Computed values

When a two-dimensional structure of Te2V (bilayer, parallel stacking, Te above a hollow site) is calculated with LDA, the magnetic moment is 0.22 μB per atom.
We ran AM05 on O6ReScSr2 (Fm-3m) (remark: doubtful) and found that its magnetic moment is 0.00 μB per atom.
We ran PBE on C4NbTa2V (P-6m2) (1/1 superlattice) and found that its magnetic moment is 0.11 μB per atom.
We ran WC on Fe4Ni2PdPt (P4/mmm) (1/1 superlattice) and found that its magnetic moment is 1.61 μB per atom.
When FePt2Cu (P4/mmm) is calculated with PW91 (remark: not the ground state), the magnetic moment is 1.03 μB per atom.
When CoFeNiPd (R3m) is calculated with r2SCAN, the magnetic moment is 1.51 μB per atom. As measured, Fe0.25Co0.25Ni0.25Pd0.25 (alloy, Fm-3m) has a saturation moment per atom of 1.458 μB (50 K, isothermal magnetization curve).
When CoNiY (Imma) is calculated with PBEsol, the magnetic moment is 0.28 μB per atom.
When ordered MnAlSi0.5Ge0.5 (P4mm) (1/1 superlattice) is calculated with BLYP, the magnetic moment is 0.55 μB per atom.